Computed values

Li2BaGeO4(100) (I-42m), 5.4 Å thick film by HISS+SOC => theoretical smallest direct gap 5.004 eV
Ni3Si (I4/mmm), neutral Ni vacancy (site 1 of 3), Ni-rich limit, 32-atom supercell by DFT-HSE06 (remark: doubtful: it includes the strain energy of another functional's geometry) => E_form 1.19 eV
Ni3Zn (I4/mmm) by DFT-r2SCAN => lattice parameter along the a axis 3.554 Å, unit-cell parameter c 13.93 Å
Mg4IrPtAl2(11-20) (P-6m2), 10.8 Å thick film by DFT-HSE06 => vacuum work function 4.16 eV
TlSnCl3 (P-1), Bi on the Sn site, on 1 of 6 sublattice sites by DFT-HSE06 => theoretical energy gap between occupied and unoccupied states 1.431 eV, cell spin magnetic moment 1 μ_B, maximum spin magnetic moment on a single atom 0.352 μ_B
RuTlTeO6 (P312), (11-20) surface, 7.9 Å film by DFT-PBEsol => γ_surf 0.47 J/m^2
La2GaAl2Ge(11-20) (P-6m2), 4.3 Å thick film by DFT-r2SCAN => DOS near EF (about ±0.2 eV) 0.832 states/eV per atom
Zr2S3Se (Pmn21), 2D sheet, N = 2 layers by mBEEF (remark: doubtful) => VBM depth below vacuum 6.69 eV [experiment: ZrS1.5Se0.5 (alloy, P-3m1): ionisation energy 6.74 eV ((001) face, photoemission threshold)]
Fe4NiPt3 (I4/mmm) by MACE-MPA-0 (machine-learned potential) => compression modulus 202 GPa
YPdAuZn5 (C2/m) by DFT-r2SCAN => DOS near EF (about ±0.4 eV) 0.344 states/eV per atom
LiCoC4O4 (P-43m), B on the C site, with 6.25% boron by AM05 => theoretical largest energy gap near the Fermi level 2.711 eV, theoretical energy gap between occupied and unoccupied states 0.584 eV
Sr3CaZn2(110) (P4mm), 5.4 Å thick film by DFT-HSE06 => vacuum work function 2.63 eV
Ti6CSb (R-3), As on the Sb site, on 1 of 4 sublattice sites by SevenNet-0 (machine-learned potential) => substitution energy E_sub -0.39 eV
Ga4N3P, film, in (11-20) orientation,, thickness: approx. 8 Å, indexing: ordered cell, substitution: Sb for outermost P by DFT-PBEsol => electron affinity χ 4.26 eV
TaW3S4Se4 (Pmm2), neutral Se-on-S antisite (next to 1 Ta and 2 W), 24-atom host supercell by MS0 => DOS near EF (about ±0.4 eV) 0.266 states/eV per atom
Mn3Fe6CoNi5 (Cm) by DFT-r2SCAN (remark: doubtful) => formation enthalpy 0.07 eV per atom
Mg6PtGa2 (P31m), Pb on the Mg site (13-fold site), on 1 of 36 sublattice sites by PET-OMat-S (machine-learned potential) => substitution energy E_sub 0.56 eV
HfTaC2 (P4/nmm), (100) surface, 6.4 Å film by DFT-HSE06 => DOS near EF (about ±0.2 eV) 0.338 states/eV per atom
Cd6S5Se (R3), neutral Se-on-S antisite (site 1 of 3), 24-atom supercell, elemental reference states by rev-vdW-DF2 (remark: doubtful: it includes the strain energy of another functional's geometry) => E_form 0.34 eV
TaCo2 (Fd-3m) by DFT-HSE06 => DOS near EF (about ±0.4 eV) 0.805 states/eV per atom, degree of spin polarisation around EF 11.18 %, maximum spin magnetic moment on a single atom 1.534 μ_B
GaBiO4 (Cmmm) by SCAN => theoretical electronic band gap 0.00 eV
Ca3Ag2F8 (P2/m), (001) surface, 9.6 Å film by DFT (LDA) => theoretical electronic band gap 2.33 eV
ScNbO4 (Pnc2), Sb substituting for Nb, 1 in 8 by DFT-PBEsol => substitution energy E_sub 4.60 eV
VZn3Ga3 (R-3m) by r²SCAN+SOC => DOS near EF (about ±0.4 eV) 0.273 states/eV per atom
In4Ga3P6As (R3m), Sb on the P site (site 1 of 6), on 1 of 18 sublattice sites by GW (G₀W₀@PBEsol) => theoretical largest energy gap near the Fermi level 0.838 eV, theoretical energy gap between occupied and unoccupied states 0.838 eV
La4SiP2Se (P-1) by DFT-PBEsol => DOS near EF (about ±0.4 eV) 0.360 states/eV per atom
SrAuBi2, film, in (100) orientation,, thickness: approx. 7 Å, indexing: ordered cell, substitution: Ba for outermost Sr by DFT-HSE06 => vacuum work function 3.13 eV
Ca2Ru3O8 (C2/m), (110) surface, 5.0 Å film by DFT-r2SCAN => DOS near EF (about ±0.2 eV) 0.256 states/eV per atom, degree of spin polarisation around EF -99.01 %, maximum spin magnetic moment on a single atom 1.055 μ_B
Cr2AuSe4 (Fd-3m) by MACE-MPA-0 (machine-learned potential) => formation enthalpy -0.39 eV per atom
Ni8Al (I4/mmm), (001) surface, 5.2 Å film by EAM (force field) => γ_surf 2.04 J/m^2
Cu2HgSnTe4 (I-42m), Na on the Hg site, on 1 of 4 sublattice sites by DFT-PBEsol => substitution energy E_sub -0.58 eV
NbMoN2(11-20) (P63/mmc), 5.8 Å thick film by DFT-PBEsol => vacuum work function 3.83 eV